Computed values

| Compound | Space group | Case | lab value | Theory | Remark | Result |
|---|---|---|---|---|---|---|
| gas-phase reaction SeEtCl → SeCl + Et | - | - | - | PBE0-D3(BJ) | - | Se-C distance to the leaving ligand in the reactant 1.944 Å; total Wiberg-Mayer bond order to the leaving ligand 0.99; relaxed force constant of the bond that breaks 239 N/m; Bader charge on the leaving ligand in the reactant -0.01 e; electronic dissociation energy to unrelaxed fragments 302 kJ/mol |
| β-silicon nitride | - | point defect $\mathrm{Sb_{N}}$, charge -3, spin 1/2, on the N site with 3 Si at a mean 1.74 Å, about C1 symmetry, nucleus: Sb with 3 Si at 2.39 to 2.69 Å, part of the defect and with the most spin | - | PBEsol on HSE06 geometries | this charge is never the stable one; the isotropic part lacks core polarization; in a test radical the isotropic part was over 25% off the all-electron value | isotropic ¹²¹Sb hyperfine coupling a -54.5 MHz; axial ¹²¹Sb hyperfine coupling b (A∥ = a + 2b) 244 MHz |
| the reaction AlCl* + H* → Al* + HCl* on Al/Rh-terminated RhAl(110) | - | - | - | r²SCAN+rVV10//rev-vdW-DF2 | the same calculation in rev-vdW-DF2 missed its lab check; no saddle, and the path may rise further; the top lies below the separated reactants or products | energy of the proposed path's top above the separately adsorbed reactants 2.49 eV |
| maslovite (BiPtTe) | - | r2SCAN structure | - | HSE06 + Boltzmann transport with a constant mean free path | the same calculation in r2SCAN missed its lab check; without dispersion, so weakly bound layers or chains may lie too far apart; the mean Hall coefficient's sign depends on the scattering that is assumed | ordinary weak-field Hall coefficient at 295 K (negative if electron-like) 0.218 ×10⁻¹⁰ m³/C |
| antiparallel ZrSe$_2$ bilayer undergoing an interlayer translation from the AbC AcB to the AbC BaC registry | - | under a vertical pressure of 2 GPa, sites lettered from the bottom, anions in capitals | - | r²SCAN+rVV10 | this method missed its lab check | width of a shear domain wall (Frenkel-Kontorova model) 3.29 nm |
| phosphosilicate glass (PSG) with P:Si = 1:8 (Si$_{32}$P$_4$O$_{74}$ model) | - | reaction P-O + HCl → P-Cl + H-O of one molecule with one P-O bond, at one 1.6 Å bond picked for a low transition state, with the attacked P bonded to 4 O, and the leaving O to 2 P at an angle of 133° to the bond, at the transition state | - | r²SCAN+rVV10 | the glass is a bond-switching model; other bonds change too; the highest of 2 saddles; a higher saddle may lie on the way | distance from the attacked P to the leaving O 2.37 Å; distance from the attacked P to the molecule's Cl 1.97 Å; distance from the molecule's Cl to the transferred H 3.16 Å; distance from the leaving O to the transferred H 1.55 Å |
| an isolated pair of neutral Mo and I atoms | - | lowest electronic state found, relative to the separate atoms | - | scalar-relativistic LDA | not checked against measurements | interaction energy (0.35 Å apart) 8550.5 eV; interaction energy (0.4 Å apart) 5877.9 eV; interaction energy (0.45 Å apart) 4229.2 eV; interaction energy (0.5 Å apart) 3146.9 eV; interaction energy (0.6 Å apart) 1805.9 eV; interaction energy (0.7 Å apart) 1044.0 eV |
| a-InGaZnO (In:Ga:Zn = 2:2:1) | - | 12 O atoms (those within 4 Å of the defect) at interstitial H (charge -1; as H on metal; nearest metals In at 1.8 Å, In at 1.9 Å, Ga at 2.7 Å, Ga at 3.2 Å and In at 3.4 Å) | - | r²SCAN | not checked against measurements; a learned potential made the glass; usually not the lowest form at this charge; without the cell's charged background, about 0.2 eV higher per unit of positive charge | mean initial-state O 1s binding-energy shift (relative to the same atoms without the defect) -0.22 eV |
| α-Al2O3 | R-3c | Ca on Al's site next to interstitial H, charge +2, C1 symmetry, local vibrational mode: the highest of 2, mainly a stretch of O-H | - | PBEsol at r²SCAN's lattice | rough, as the stretch pulls hard on its neighbours | harmonic wavenumber 3024 cm-1 |
| a-Cu$_{50}$Zr$_{50}$ | - | without spin | - | PBEsol on rescaled r²SCAN cells | not checked against measurements; a learned potential made the glass | density 7.59 g/cm³ |
| AlN(10$\bar{1}$0) surface with every topmost Al capped by one OH and every topmost N by one H | - | Hf atom (in Cl3Hf; bonded to 3 Cl, and to 2 O of the surface) of the adsorbed product of the step O-H* + HfCl4 → O-HfCl3* + HCl, coverage 1.08 per nm² | - | HSE06 ΔSCF on r²SCAN+rVV10 geometries | its lab check passed, but had no case like this; the surface is metastable, as it has a lower form; its calibration, in a metal, may not carry over; the product may have lower forms; less sure for a transition metal in a compound | core-level Hf 4f7/2 binding energy (from the vacuum level of the adsorbate-free surface, calibrated to one measured line) 21.71 eV |
| iridium monosilicide (IrSi) | Pnma | (102) surface, outer planes as cut: Si/Ir/Si/Ir at depths of 0.0/0.1/0.4/1.0 Å, axes: 5.6 × 3.3 × 6.3 Å | IrSi (Pnma): work function 5.08 eV (photoemission in UHV) | rev-vdW-DF2 | not checked against measurements | work function 5.20 eV |
| a 6-atom Ti cluster on bare TaC(100) | - | unreacted with the surface | - | RPBE | the same calculation in r2SCAN+rVV10 missed its lab check; its magnetic state differs between methods | energy of the heaped or upright form less the flat-lying form 0.68 eV |
| unsupported (011) nanosheet comprising 8 cationic layers of orthorhombic Pca21-HfO$_2$ | - | polar axis c, 1×2 cell, with 1 × (O²⁻ added on the positive face and O²⁻ taken off on the negative face) per 74 Å² cell | - | r²SCAN+rVV10 | not checked against measurements | mean bond length of O bound to 2 cations (at the polarization's positive face) 2.01 Å; mean Bader charge of O bound to 2 cations (at the polarization's positive face) -1.28 e; mean bond length of O bound to 3 cations (at the polarization's positive face) 2.13 Å; mean Bader charge of O bound to 3 cations (at the polarization's positive face) -1.31 e |
| adsorbed CH$_2$CH on Al-terminated Al$_3$Ti(110) | - | - | - | RPBE//rev-vdW-DF2 | the same calculation in rev-vdW-DF2 missed its lab check | formation energy (against CH4(g) and H2(g)) 2.92 eV |
| adsorbed Br atom on the bare (0001) surface of cobalt | - | coverage 1.19 per nm² | - | rev-vdW-DF2 | - | shortest bond from adsorbate Br to surface Co 2.47 Å |
| surface reaction CH$_2$CHCH$_2$* + O* ⟶ CH$_2$CHCH* + OH* on the Ir(111) slab | - | - | - | rev-vdW-DF2 | this method missed its lab check; a lower path, on which other bonds change too, may exist | activation barrier from the separately adsorbed reactants 1.38 eV |
| a-InGaZnO (In:Ga:Zn = 5:1:3) | - | O atom (bonded to 2 In and 2 Zn at 1.93 to 2.51 Å), defect-free, quenched sample 2 | - | HSE06 on r²SCAN geometries | such values missed their lab check; a learned potential made the glass | quadrupole coupling C_Q of ¹⁷O 2.74 MHz |
| amorphous InGaZnO$_4$ generated with a cooling rate of 3 K/ps | - | Zn atom (neighbours O at 1.92, 1.97, 2.01 and 2.12 Å; nearest metal Ga at 2.80 Å; 1.83 Å from the defect) at an O vacancy (charge +1; the missing O was bonded to 1 In, 1 Ga and 1 Zn; nearest metals Ga at 1.6 Å, Zn at 1.8 Å, In at 2.0 Å, Zn at 3.4 Å and In at 3.4 Å) | - | HSE06 on r²SCAN geometries | a learned potential made the glass; this form is never the stable one in HSE06 | net s spin on the atom (in its PAW sphere) 0.006 electrons; net p spin on the atom (in its PAW sphere) 0.006 electrons; net d spin on the atom (in its PAW sphere) 0.004 electrons |
| wurtzite GaN co-doped with Ca (25% of cation sites) and Ti (25% of cation sites) | - | stress-free, one quasi-random Ga24Ca12Ti12N48 cell | - | HSE06 | not checked against measurements | electromechanical coupling kt² 7.4 % |
| gaseous Ta(CH3)4Cl | - | - | - | ωB97X-D3(BJ) | - | dipole moment 1.92 D |
| a-Ga-Zn-O (cation ratio Ga:Zn = 1:2) | - | O atom (bonded to 1 Ga and 2 Zn; 2.77 Å from the defect) at interstitial H (charge -1; as H on metal; nearest metals Zn at 1.7 Å, Zn at 1.7 Å, Zn at 2.8 Å, Ga at 2.8 Å and Zn at 3.1 Å) | - | r²SCAN | such values missed their lab check; a learned potential made the glass; usually not the lowest form at this charge | quadrupole coupling C_Q of ¹⁷O 4.81 MHz; field-gradient asymmetry η 0.68 |
| ZrO$_2$ with the monoclinic P21/c structure and dual cation substitution by La (6.25%) and Ta (6.25%) | - | stress-free, one quasi-random Zr28La2Ta2O64 cell | - | HSE06 | not checked against measurements | computed band gap (counting any defect levels) 5.17 eV |
| clean Si(001)-2×1, strained by +3.0% in its plane | - | reaction GeH4(g) → GeH3* + H* (dissociative adsorption) at the two atoms of one dimer (bare Si and bare Si), 2.51 nm² cell | - | r²SCAN+rVV10 | - | Ge-Si distance at the transition state (a bond that the reaction forms) 3.01 Å; H-Si distance at the transition state (a bond that the reaction forms) 1.60 Å; Ge-H distance at the transition state (a bond that the reaction breaks) 1.79 Å; lower bound on the transition state's imaginary frequency 197 cm-1 |
| wurtzite GaN co-doped with Zn (25% of cation sites) and Zr (25% of cation sites) | - | stress-free, one quasi-random Ga24Zn12Zr12N48 cell, lowest unconstrained path found for polarization reversal in 48 formula units | - | HSE06 on r²SCAN+rVV10 geometries | - | computed band gap (at the transition state) 2.51 eV |
| CF$_3$Cl⁺ → CF$_3$⁺ + Cl (gas phase) | - | - | - | ωB97M-V//ωB97X-D3(BJ) | not checked against measurements | dissociation energy at 0 K 0.42 eV |
| layered hexagonal (held flat) AlN with B on 16.7% of the cation sites, with the dopants filling whole columns along c | - | stress-free, Al40B8N48 cell | - | r²SCAN | not checked against measurements | energy relative to the wurtzite phase 397.3 meV per formula unit |
| clean (110)-oriented RuAl surface | - | surface Al atom (bonded to 6 Ru and 4 Al, and to Cl of the adsorbate; level with the adsorbate-free surface's top heavy atom) beside reacted BCl3 (split into BCl2 (on Ru) and Cl (on Al and Ru)), coverage 1.00 per nm² | - | PBEsol ΔSCF on r²SCAN+rVV10 geometries | its lab check passed, but had no case like this; other products may be lower | core-level Al 2p3/2 binding-energy shift (relative to the substrate's own line) 0.90 eV |
| ruthenium metal (Ru) | P6$_3$/mmc | Al_Ru at a basal <a>-type edge dislocation, Burgers vector 1/3⟨11-20⟩, line along ⟨1-100⟩, glide plane (0001), one defect per 9.3 Å of line | - | PBEsol | - | distance from Al to its nearest atom (in the bulk) 2.66 Å; Löwdin charge of Al (in the bulk) -0.50 e |
| Si$_{44}$N$_{62}$H$_{26}$ model of a-SiN:H with 20% hydrogen content | - | reaction Si-N + H2 → Si-H + H-N of one molecule with one Si-N bond, at one 1.71 Å bond picked as typical, with the attacked Si bonded to 4 N, and the leaving N to 3 Si at angles of 117° and 126° to the bond | - | r²SCAN+rVV10 | barely checked against measurements; the glass is a bond-switching model; probably about 0.2 eV too low, to judge by coupled cluster on molecules; the attacked bond doesn't fully break | transition-state energy (relative to the free gas and the empty glass) 2.62 eV; activation barrier (from the molecule's lowest state beside the bond) 2.53 eV |
| (101) surface of α-cristobalite SiO$_2$ with 4.9 Q³ silanols/nm² | - | band of the skeletal bend at Mo bonded to three N and O (mixed with the skeletal bend at C bonded to three C and N; Mo-N stretch of N bonded to C and Mo; the higher in wavenumber of 2 such; one mode per cell) at the reacting site after the step O-H* + Mo(NtBu)2(NMe2)2 → O-Mo(NtBu)2(NMe2)* + HNMe2, 1.6 nm² cell | - | rev-vdW-DF2 | not checked against measurements; the product may have lower forms | infrared intensity (per cell, field normal to the surface) 4.2 km/mol |
| wurtzite AlN co-doped with Ca (16.7% of cation sites) and Ti (16.7% of cation sites) | - | stress-free, one quasi-random Al32Ca8Ti8N48 cell, lowest unconstrained path found for polarization reversal in 48 formula units | - | r²SCAN | not checked against measurements | switching barrier 59.9 meV per formula unit |